DFT results

Compound, Symmetry, System, Method, Remark, Result, lab value
orthorhombic C2HBr5, "Pnma, no. 62", at 1.5 GPa, rVV10, -, harmonic average of the effective mass of holes over crystal directions 1.848 m0, -
tetragonal Sn3Y, "P4/mmm, no. 123", on the lattice of NpSn3, LDA, -, D(E) averaged from about 0.4 eV below to about 0.4 eV above EF 0.469 states/eV per atom, -
monoclinic C28H16N2, "C2/c, no. 15", +3.6% shear strain between [010] and [001], r2SCAN+D3(BJ), doubtful, effective mass of electrons 4.42 m0, -
AgCu2BiSe4, I-42m, -, r2SCAN, -, D(E) averaged from about 0.2 eV below to about 0.2 eV above EF 0.571 states/eV per atom; GH 13.46 GPa; Young's modulus (Voigt–Reuss–Hill average) 37.51 GPa; C11 69.02 GPa; C12 53.05 GPa; C13 52.86 GPa, -
Ga2AlB2As5, Cm, -1% biaxial strain in the (010) plane, vdW-DF-cx, -, theoretical minimum direct energy gap 0.484 eV, -
cubic RhSn, "P2_13, no. 198", at 4.5 GPa, PBEsol+DMFT, -, largest screened d-shell local moment in the paramagnetic phase 0.034 μ_B; highest instantaneous on-site magnetic moment of the d electrons 1.137 μ_B; quasiparticle mass enhancement factor m*/mb 1.091, -
tetragonal Al3NiPtRh, "P4mm, no. 99", -2.4% uniaxial strain along [110], HSE06, -, D(E) averaged from about 0.2 eV below to about 0.2 eV above EF 0.235 states/eV per atom; strain energy 4.332 meV per atom; uniaxial normal stress (compression negative) -4.127 GPa, -
tetragonal Cl4Cs2I2W, "I4/mmm, no. 139", -, r2SCAN+SOC, -, E_f -1.41 eV per atom, -
cubic Fe (iron), "Fm-3m, no. 225", +0.5% uniaxial strain along [111], PBEsol+SOC, doubtful, highest spin moment of any atom 0.422 μ_B, "unstrained Fe (γ, Fm-3m): ordered moment 0.7 μB (for Fe, neutron diffraction)"
trigonal AsIn6N4P, "P3m1, no. 156", -1% biaxial strain in the (0001) plane, r2SCAN, -, volume 18.7 Å³ per atom, -
cubic GeHfO3, "Pm-3m, no. 221", at 9 GPa, HSE06, -, theoretical minimum direct energy gap 2.867 eV, -
L12 Pt3V, -, +1% biaxial strain in the (001) plane, PBEsol, -, volume 14.6 Å³ per atom, unstrained Pt3V (Pm-3m): volume 14.59 Å³/atom (diffraction)
monoclinic C6F6, "P2_1/c, no. 14", -, HSE06+D3(BJ), -, theoretical minimum direct energy gap 4.720 eV, -
rhombohedral Pt3Se2, "R32, no. 155", -, rev-vdW-DF2, -, D(E) averaged from about 0.2 eV below to about 0.2 eV above EF 0.393 states/eV per atom; GH 20.28 GPa; Young's modulus (Voigt–Reuss–Hill average) 57.76 GPa; C11 187.4 GPa; C12 122.6 GPa; C13 80.40 GPa, -
WNi4, I4/m, -, r2SCAN, -, bulk elastic modulus 262 GPa, -
rhombohedral Ge3PbTe4, "R3m, no. 160", at 1 GPa, MS2, -, volume 27.6 Å³ per atom, -
V6NiBi2, P-62m, -, PBEsol, -, calculated density 9.181 g/cm^3; mean nearest-neighbour distance 2.475 angstrom; lattice parameter a 7.088 angstrom; unit cell dimension c 3.252 angstrom; mean distance between the V site and its first-shell neighbors 2.838 angstrom, -
Hf2Ru, I4/mmm, -, PBEsol, -, power reflection coefficient at 589 nm 49.95 %; index of refraction at 589 nm 4.105; extinction coefficient at 589 nm 2.597; index of refraction at 193 nm 1.315; extinction coefficient at 193 nm 2.414, -
tetragonal Ag4Ga3MgSr2, "P-4m2, no. 115", -, PET-OMAD-S (machine-learned potential), -, E_f -0.31 eV per atom, -
monoclinic K4Pt2SeTe3, "Cm, no. 8", -, AM05, doubtful, effective mass of electrons 0.40 m0, -
tetragonal Co2MnNi, "I-4m2, no. 119", -, r2SCAN, -, magnetic moment 1.96 μB per atom, -
orthorhombic CrHf2MnZr2, "Cmcm, no. 63", -, PET-OMat-S (machine-learned potential), -, volume 18.8 Å³ per atom, -
cubic CuSn2, "Fm-3m, no. 225", -, r2SCAN, doubtful, D(E) averaged from about 0.2 eV below to about 0.2 eV above EF 0.448 states/eV per atom; average vF 11.48 10⁵ m/s, -
hexagonal Ni7Pt, "P-6m2, no. 187", -1.2% biaxial strain in the (0001) plane, SevenNet-l3i5 (machine-learned potential), -, volume 11.3 Å³ per atom, -
trigonal Br2ClRb3, "P-3m1, no. 164", on the lattice of Cs3ClBr2, MACE-MPA-0+D3(BJ) (machine-learned potential), -, C44 5.40 GPa; Poisson's ratio (Voigt–Reuss–Hill average) 0.188; longitudinal wave velocity of the polycrystalline aggregate 2.216 km/s; vt (polycrystal) 1.374 km/s; Debye characteristic temperature from elastic data 126.6 K, -
tetragonal IrNi4, "I4/mmm, no. 139", -, HSE12s, -, D(E) averaged from about 0.2 eV below to about 0.2 eV above EF 0.454 states/eV per atom; spin polarization near the Fermi level -30.33 %; highest spin moment of any atom 1.279 μ_B, -
trigonal Pt2Sn3Te10, "P-3m1, no. 164", -, r2SCAN, -, D(E) averaged from about 0.4 eV below to about 0.4 eV above EF 0.356 states/eV per atom, -
rhombohedral Sb8Se9, "R-3m, no. 166", -, r2SCAN+D3(BJ), -, volume 27.6 Å³ per atom, -
rhombohedral AsCaInS, "R3m, no. 160", -, PBEsol, doubtful, harmonic average of the effective mass of holes over crystal directions 0.202 m0, -
orthorhombic Al3InNb12, "Pmmm, no. 47", -1.5% uniaxial strain along [010], SevenNet-l3i5 (machine-learned potential), -, strain energy 2.146 meV per atom; uniaxial normal stress (compression negative) -2.587 GPa, -
ScCoCuSn, F-43m, -, PET-OMat-S (machine-learned potential), -, volume 15.7 Å³ per atom, -
Fe5RhPt2, P3m1, -, PBEsol, -, D(E) averaged from about 0.2 eV below to about 0.2 eV above EF 1.465 states/eV per atom; spin polarization near the Fermi level -40.43 %; highest spin moment of any atom 2.787 μ_B, -